DFT results

Compound	Symmetry	Case	Functional	Remark	Formation energy [eV/atom]	observed
monoclinic AgH₂O₂P	No. 12	-	DFT-LDA	doubtful: it includes the strain energy of another functional's geometry	-0.84	-
rhombohedral C₃Tl₄	No. 166	-	PET-MAD-S 1.6 (machine-learned potential)	-	1.49	-
CsCo2F5	Imma	-	PBE+U	-	-2.46	-
orthorhombic ferrous chloride	No. 34	-	DFT (PBEsol)	-	-0.68	FeCl2 (R-3m): formation enthalpy -341.79 kJ/mol (298.15 K)
InGaSe2	P3m1	-	rev-vdW-DF2	-	-0.53	-
Ru4GeSn3	R3	-	DFT (r2SCAN)	doubtful: it includes the strain energy of another functional's geometry	-0.06	-
orthorhombic CoNaO₄Ti	No. 62	-	PBE+U	-	-2.40	-
Sn2LaTaO6	C2/m	-	SevenNet-l3i5+D3(BJ) (machine-learned potential)	-	-2.35	-
Li3SbS4	I-43m	-	MACE-MPA-0 (machine-learned potential)	-	-0.71	-
zincite (zinc oxide)	-	-	DFT (PBE)	-	-1.44	formation enthalpy -350.5 kJ/mol (hexagonal, 298 K)
cubic AgAu	No. 221	-	DFT (PBE)	-	-0.02	Ag0.5Au0.5 (alloy, Fm-3m): formation enthalpy -0.95 kcal/mol (solid solution)
GdCrTeO6	P-31c	-	PBE+U	-	-2.52	-
monoclinic S₂SnSr	No. 14	-	DFT-LDA	doubtful: it includes the strain energy of another functional's geometry	-1.42	-
monoclinic Li₇NaO₄	No. 8	-	SevenNet-l3i5+D3(BJ) (machine-learned potential)	-	-1.84	-
CsInP2S6	Imm2	-	DFT (PBEsol)	-	-0.49	-
triclinic Mn₅Na₂O₁₄Si₄	No. 1	-	PBE+U	-	-2.65	-
tetragonal hafnium germanate	No. 123	-	DFT (r2SCAN)	-	-2.38	-
spinel cadmium chromium sulfide	No. 227	spin-polarized, FM	LAK	doubtful: it includes the strain energy of another functional's geometry	-1.06	-
tetragonal Al₂LuO₆Y	No. 123	-	DFT (PBE)	-	-3.17	-
RbLiTa2O6	R32	-	MACE-MPA-0+D3(BJ) (machine-learned potential)	-	-2.77	-
PbCr3O4F6	Fm-3m	-	PBE+U	-	-2.16	-
Pb2SSe	-	sheet	DFT (PBEsol)	-	-0.43	-
GeSSe	P2/m	-	PET-OMat-S (machine-learned potential)	doubtful: it includes the strain energy of another functional's geometry	-0.14	-
trigonal CSi₃Sn₂	No. 156	-	DFT-LDA	-	0.40	-
CaIrO3-type sodium magnesium fluoride	-	relaxed from Cmc2_1	DFT-LDA	doubtful: it includes the strain energy of another functional's geometry	-3.46	NaMgF3 (Pnma): formation enthalpy -1716 kJ/mol, or -3.557 eV/atom (298 K)
rhombohedral Na₂NbO₆Ta	No. 148	-	DFT (r2SCAN)	doubtful: it includes the strain energy of another functional's geometry	-2.86	-
monoclinic Br₄CuGa	No. 10	-	PET-OMAD-S+D3(BJ) (machine-learned potential)	-	-0.76	-
Cd4S2TeSe	P-4m2	-	DFT (r2SCAN)	doubtful: it includes the strain energy of another functional's geometry	-0.70	-
orthorhombic CoNiSn₈	No. 21	-	SevenNet-l3i5 (machine-learned potential)	-	-0.09	-
tetragonal Al₂O₆PbZr	No. 123	-	DFT (PBEsol)	-	-2.60	-
trigonal CdO₂Zn	No. 156	-	DFT (r2SCAN)	-	-1.35	-
orthorhombic N₅Sc₄Y	No. 71	-	DFT-LDA	doubtful: it includes the strain energy of another functional's geometry	-2.22	-